DFT results

TaTi5 (P-62m, No. 189), -2.4% [0001] uniaxial strain
functional: r2SCAN
calculated band gap: 0.0 eV

indium(III) telluride (F-43m, No. 216)
functional: r²SCAN+D3(BJ)
formation energy: -0.4 eV per atom
measured: In2Te3 (cubic, F-43m): formation enthalpy = -191.6 kJ/mol (298 K)

carbon diselenide (Pbcn, No. 60)
functional: HSE06+BSE
binding energy of the lowest direct exciton: 1.390 eV

Ga2ScAg3Se6 (I-4, No. 82)
functional: r2SCAN
electron effective mass: 0.24 electron masses

MoSi3C4 (Fmm2, No. 42), atomic ordering with Aem2 symmetry
functional: HSE06
remark: doubtful: it includes the strain energy of another functional's geometry
formation energy: 0.2 eV per atom

ordered Ta0.5Nb0.5VO3 (R3, No. 146), spin polarisation off
functional: PBEsol
density of states within about 0.2 eV of the Fermi level: 0.964 states/eV per atom
energy relative to the ferromagnetic start: 184.3 meV per V atom

magnesium boron nitride (P4/mmm, No. 123), -2% isotropic strain within the (001) plane
functional: PBEsol
volume: 10 Å³ per atom
measured: unstrained Mg3BN3 (P63/mmc): volume = 12.46 Å³/atom (diffraction)

C8H18N2O4 (C2/m, No. 12), pressure: 2 GPa
functional: rVV10
lowest optical phonon at the zone centre (negative if imaginary): -104.4 cm⁻¹

MnIn12 (Im-3)
functional: PBEsol
density of states within about 0.4 eV of the Fermi level: 0.516 states/eV per atom
spin polarisation near the Fermi level: -18.38 %
largest spin moment on one atom: 3.532 μB

NbTiCrN3 (P3m1, No. 156)
functional: PBEsol
volume: 9 Å³ per atom

MoTa3N2 (P3m1, No. 156)
functional: PBEsol
elastic constant C33: 453.0 GPa
elastic constant C44: 112.5 GPa
Poisson's ratio (Hill average): 0.321
longitudinal speed of sound in a polycrystal: 5.542 km/s
transverse speed of sound in a polycrystal: 2.846 km/s
elastic Debye temperature: 404.2 K

SnTaSi4CGe5 (R3, No. 146)
functional: optB86b-vdW
remark: doubtful: it includes the strain energy of another functional's geometry
formation energy: 0.4 eV per atom